With HSE06, we obtain for Mn3TiO8 (P63mc) a calculated direct band gap of 3.43 eV. Calculations on Tl2CuNpCl8 (No. 10) with HSE06 yield a calculated direct band gap of 1.79 eV. Calculations on Ag2RuO2F4 (No. 12) with r²SCAN+rVV10 yield a calculated direct band gap of 1.01 eV. With r²SCAN+U, we obtain for NiAl2O4 (Cm) a calculated direct band gap of 2.80 eV. Calculations on AgScTe2 (No. 115) with r²SCAN+rVV10 yield a calculated direct band gap of 2.10 eV and a calculated band gap in the presence of spin-orbit coupling of 1.40 eV. Calculations on monoclinic Gd2W3O12 with r2SCAN yield a calculated direct band gap of 4.20 eV and a calculated band gap in the presence of spin-orbit coupling of 4.13 eV. Calculations on GeSb4S7 (No. 164) with GW (G0W0 from r²SCAN) yield a calculated direct band gap of 0.84 eV, a spectral weight of the quasiparticle peak at the VBM of 0.75, a quasiparticle residue at the bottom of the conduction band of 0.77, a calculated band gap in the presence of spin-orbit coupling of 0.76 eV and a calculated direct gap E_g,dir with spin-orbit coupling included of 0.76 eV. Calculations on Rb2TlCd2Br7 (No. 139) with r²SCAN+rVV10 yield a calculated direct band gap of 2.70 eV and a calculated band gap in the presence of spin-orbit coupling of 2.13 eV. With HSE06, we obtain for BaPr2In2O7 (No. 136) (remark: 4f levels left out) a calculated direct band gap of 4.03 eV. Calculations on Ba4Tb2Cd3S10 (No. 36) with HSE06 (remark: 4f levels left out) yield a calculated direct band gap of 2.80 eV. Calculations on Rh2TeSeBr2 (No. 8) with HSE06 yield a calculated direct band gap of 1.57 eV, a calculated band gap in the presence of spin-orbit coupling of 1.51 eV and a calculated direct gap E_g,dir with spin-orbit coupling included of 1.52 eV. With HSE06, we obtain for Rb3Ac2BiS6 (No. 12) a calculated direct band gap of 3.92 eV, a calculated band gap in the presence of spin-orbit coupling of 3.13 eV and a calculated direct gap E_g,dir with spin-orbit coupling included of 3.15 eV. Calculations on Rb2HgI2F2 (I4/mmm) with r²SCAN+rVV10 yield a calculated direct band gap of 2.52 eV and a calculated band gap in the presence of spin-orbit coupling of 2.09 eV. With r²SCAN+rVV10, we obtain for chrysene (C18H12) a calculated direct band gap of 2.62 eV. As measured, it has an optical gap of 3.3 eV (20 K, transmission EELS). Calculations on Cd4OF6 (No. 137) with GW (G0W0 from r²SCAN) yield a calculated direct band gap of 4.60 eV, a spectral weight of the quasiparticle peak at the VBM of 0.77, a quasiparticle residue at the bottom of the conduction band of 0.86, a calculated band gap in the presence of spin-orbit coupling of 4.58 eV and a calculated direct gap E_g,dir with spin-orbit coupling included of 4.58 eV. With HSE06, we obtain for PaPuO4 (No. 166) a calculated direct band gap of 2.04 eV. Calculations on RuS2 (No. 58) with HSE06 yield a calculated direct band gap of 2.31 eV and a calculated band gap in the presence of spin-orbit coupling of 1.73 eV. Measurements on RuS2 (Pa-3) find a smallest direct gap of 1.85 eV and a band gap of 1.4 eV. Calculations on C4H16Fe3N4Se4 (No. 15) with HSE06 yield a calculated direct band gap of 2.25 eV. Calculations on Li4(OH)3Br (P21/m) with HSE06 yield a calculated direct band gap of 6.19 eV and a calculated band gap in the presence of spin-orbit coupling of 6.15 eV. Calculations on MnGa2Cl4 (No. 55) with HSE06 yield a calculated direct band gap of 3.29 eV. Calculations on CsAcCoO4 (P21/m) with HSE06 yield a calculated direct band gap of 3.17 eV and a calculated band gap in the presence of spin-orbit coupling of 3.15 eV. Calculations on Ca2CoH5 (I4mm) with HSE06 yield a calculated direct band gap of 1.47 eV and a calculated band gap in the presence of spin-orbit coupling of 1.24 eV. Calculations on C12H16N2O4 (No. 2) with HSE06 yield a calculated direct band gap of 2.59 eV and a calculated band gap in the presence of spin-orbit coupling of 2.59 eV. Calculations on ZnCrVO4 (No. 74) with HSE06 yield a calculated direct band gap of 2.93 eV. With r²SCAN+U+rVV10, we obtain for Sr2MnSnCl8 (P2/m) a calculated direct band gap of 3.51 eV and a calculated band gap in the presence of spin-orbit coupling of 3.39 eV. Calculations on CrUS3 (Pnma) with HSE06 yield a calculated direct band gap of 0.39 eV. With HSE06, we obtain for VOF2 (P1) a calculated direct band gap of 2.37 eV. Calculations on BaLaAuTe2S (No. 63) with HSE06 yield a calculated direct band gap of 1.71 eV, a calculated band gap in the presence of spin-orbit coupling of 1.32 eV and a calculated direct gap E_g,dir with spin-orbit coupling included of 1.58 eV. Calculations on MnNpO4 (No. 65) with HSE06 yield a calculated direct band gap of 0.76 eV. With HSE06, we obtain for BaTe2O6 (No. 63) a calculated direct band gap of 3.98 eV, a calculated band gap in the presence of spin-orbit coupling of 3.33 eV and a calculated direct gap E_g,dir with spin-orbit coupling included of 3.99 eV. With HSE06, we obtain for AgMoCl6 (P-1) a calculated direct band gap of 0.27 eV. With HSE06, we obtain for LuNbN2 (No. 194) a calculated direct band gap of 0.74 eV, a calculated band gap in the presence of spin-orbit coupling of 0.63 eV and a calculated direct gap E_g,dir with spin-orbit coupling included of 0.63 eV.